{"formula": "ceria (CeO2)", "sg": "Fm-3m", "lab value": "optical gap = 3.25 eV (from O 2p to Ce 4f states, at an unstated temperature, by diffuse reflectance)", "xc": "r²SCAN", "calculated band-gap energy [eV]": 2.1}
{"formula": "wurtzite SiC", "lab value": "band gap = 3.3 eV (2H, 298 K, indirect, approximate)", "xc": "GGA-PBEsol", "calculated band-gap energy [eV]": 2.1}
{"formula": "GaN", "case": "two-dimensional crystal", "xc": "PBE0@PBE", "calculated band-gap energy [eV]": 4.2}
{"formula": "SrCaZrTiO6", "sg": "P-42c", "case": "+1% uniaxial strain along [001]", "xc": "DFT-LDA", "calculated band-gap energy [eV]": 2.8}
{"formula": "h-BN", "sg": "P63/mmc", "case": "at 3 GPa", "lab value": "BN (hexagonal, P63/mmc) at ambient pressure: band gap = 6.4 eV (approximate)", "xc": "rev-vdW-DF2", "calculated band-gap energy [eV]": 3.2}
{"formula": "Mg2SnHfO6", "sg": "R3", "xc": "r2SCAN0", "calculated band-gap energy [eV]": 6.3}
{"formula": "Ge₃Sn₃N₈", "sg": "#5", "xc": "HSE06@PBE", "calculated band-gap energy [eV]": 1.8}
{"formula": "O3-CoLiO₂", "xc": "HSE03", "calculated band-gap energy [eV]": 3.9}